DFT (r2SCAN) gives Nb8Ni2SnSi (P422) an average volume per atom of 16.8 Å^3/atom.

DFT (r2SCAN) gives ordered Ba0.5Sr0.5TiO3 (P4/mmm, no. 123) (uniaxial [100] strain of -1.2%) an average volume per atom of 12.3 Å^3/atom.

PET-OMAD-S (machine-learned potential) predicts that PtNi3Si4 (R3, no. 146) has an average volume per atom of 12.0 Å^3/atom.

DFT (PBE) predicts that HfWSbP (Imm2, no. 44) has an average volume per atom of 18.9 Å^3/atom.

PET-OMAD-S+D3(BJ) (machine-learned potential) predicts that Cd2ZnTe3 (I-4m2, no. 119) (uniaxial [001] strain of -2%) has an average volume per atom of 30.8 Å^3/atom.

In experiments on unstrained SnF4 (I4/mmm), the volume is 13.01 Å³/atom (diffraction). r2SCAN+D3(BJ) gives SnF4 (I4/mmm, no. 139) ((001) biaxial strain, ε = +0.8%) an average volume per atom of 13.0 Å^3/atom.

DFT (PBEsol) gives Zr2AlC MAX phase (P63/mmc) an average volume per atom of 17.0 Å^3/atom.

GFN1-xTB (tight binding) predicts that ordered Ga0.5Al0.5P (P-4m2, no. 115) has an average volume per atom of 21.9 Å^3/atom.

PET-OMAD-S+D3(BJ) (machine-learned potential) predicts that Cd3Bi2S2Cl8 (C2/m, no. 12) has an average volume per atom of 24.6 Å^3/atom.

DFT (PBE) gives ordered Si0.5Ge2.5Sb4 (Pm, no. 6) an average volume per atom of 31.7 Å^3/atom.

MACE-MPA-0 (machine-learned potential) gives ordered Zr0.5Hf0.25Ti0.25O2 (Immm, no. 71) an average volume per atom of 12.5 Å^3/atom.

In experiments on Ba (Im-3m), the volume is 63.44 Å³/atom (300 K, diffraction). DFT (r2SCAN) predicts that Ba (Im-3m) has an average volume per atom of 64.8 Å^3/atom.

PET-OMat-S+D3(BJ) (machine-learned potential) predicts that SrH4O3 (Pmc21, no. 26) ((100) biaxial strain, ε = -1.6%) has an average volume per atom of 9.2 Å^3/atom.

DFT (PBEsol) predicts that Pd3Pt2NiGe3 (Pm) has an average volume per atom of 14.4 Å^3/atom.

DFT (PBEsol) predicts that ordered In0.25Ga0.25Al0.5N (Pm, no. 6) ((010) biaxial strain, ε = -1.2%) has an average volume per atom of 11.7 Å^3/atom.

r2SCAN+rVV10 predicts that PbTaCSn (R3m, no. 160) has an average volume per atom of 21.3 Å^3/atom.

MACE-MPA-0 (machine-learned potential) predicts that W2MoCrN4 (P-3m1, no. 164) has an average volume per atom of 9.7 Å^3/atom.

PBE+U predicts that Sr2VAlO5 (Ima2, no. 46) has an average volume per atom of 13.6 Å^3/atom.

PBE+U gives Pb3CoNb2O9 (Cm, no. 8) an average volume per atom of 14.2 Å^3/atom.

PET-OMat-S (machine-learned potential) gives Ag2NiSn (Fm-3m, no. 225) an average volume per atom of 17.3 Å^3/atom.

Measurements on unstrained InSb (F-43m) find a volume of 34.12 Å³/atom (diffraction). PET-OMat-S (machine-learned potential) predicts that InSb ((001) biaxial strain, ε = +1%) has an average volume per atom of 36.8 Å^3/atom.

When ZnO (P63mc) is measured, the volume is 11.90 Å³/atom (293 K, diffraction). PBE+D4 gives body-centered tetragonal ZnO an average volume per atom of 12.7 Å^3/atom.

In experiments on MoAlB (Cmcm) at ambient pressure, the volume is 11.61 Å³/atom (diffraction). DFT (r2SCAN) predicts that MoAlB MAB phase (pressurized to 15 GPa) has an average volume per atom of 10.9 Å^3/atom.

r2SCAN+D3(BJ) gives Cu2SeBr2 (Pmmm, no. 47) (pressurized to 4 GPa) an average volume per atom of 22.6 Å^3/atom.

DFT (PBEsol) predicts that ordered Ta0.75Nb0.25C (C2/m, no. 12) has an average volume per atom of 11.0 Å^3/atom.

Measurements on MgF2 (P42/mnm) at ambient pressure find a volume of 10.88 Å³/atom (diffraction). PBE+D4 predicts that fluorite-type MgF2 (Fm-3m) (at 8 GPa) has an average volume per atom of 9.8 Å^3/atom.

PET-MAD-S 1.6 (machine-learned potential) gives B3AlP2Sb2 (Amm2, no. 38) an average volume per atom of 16.7 Å^3/atom.

PET-OMat-S (machine-learned potential) gives SrAl4 (I4/mmm, no. 139) an average volume per atom of 22.3 Å^3/atom.

SevenNet-l3i5 (machine-learned potential) predicts that BaSr2Ti3O9 (P-3m1, no. 164) ((0001) biaxial strain, ε = +2.25%) has an average volume per atom of 13.0 Å^3/atom.

In experiments on Gd2O3 (Ia-3), the volume is 15.70 Å³/atom (diffraction). DFT (PBEsol) gives hexagonal Gd2O3 an average volume per atom of 13.9 Å^3/atom.

GFN1-xTB (tight binding) gives ordered InP0.4As0.6 (Imm2, no. 44) an average volume per atom of 27.4 Å^3/atom.

DFT (PBE) gives Ti3InN4 (Pm-3m, no. 221) an average volume per atom of 10.5 Å^3/atom.